ordered Ba0.5Sr0.5Mg2 (space group No. 186)
functional: PET-OMat-S (machine-learned potential)
energy of formation: -0.09 eV per atom

LaCa (space group No. 123)
functional: DFT-PBEsol
energy of formation: 0.12 eV per atom

Li4In2GaSb (space group No. 166)
functional: DFT-PBEsol
density: 5.059 g/cm³
mean distance to the nearest neighbour: 2.812 Å
lattice constant a: 4.681 Å
lattice constant c: 23.29 Å
mean distance from the Sb site to its 8 nearest neighbours: 2.870 Å

cubic indium mononitride
functional: DFT-HSE06
calculated smallest direct gap: 0.328 eV
lab value: band gap = 0.61 eV (zincblende, direct)

indium(II) sulfide (InS) (space group No. 58)
functional: DFT-PBE
calculated smallest direct gap: 1.721 eV
lab value: smallest direct gap = 2.58 eV (orthorhombic, single crystal, 10 K, optical absorption)

ordered Hf0.5Zr0.5O2 (space group No. 115), shear strain of +3% between the [001] and [110] directions
functional: HSE06@PBE
calculated band gap: 6.31 eV

GeHfO3 (space group I4/m)
functional: DFT-PBE
remark: doubtful
hole mass (harmonic mean over directions): 1.475 m_e

Ni4Cd3Si3 (space group No. 6)
functional: DFT-PBEsol
lattice constant b: 3.885 Å
lattice constant c: 6.817 Å
density: 7.525 g/cm³
mean distance to the nearest neighbour: 2.395 Å
β of the conventional cell: 90.21 °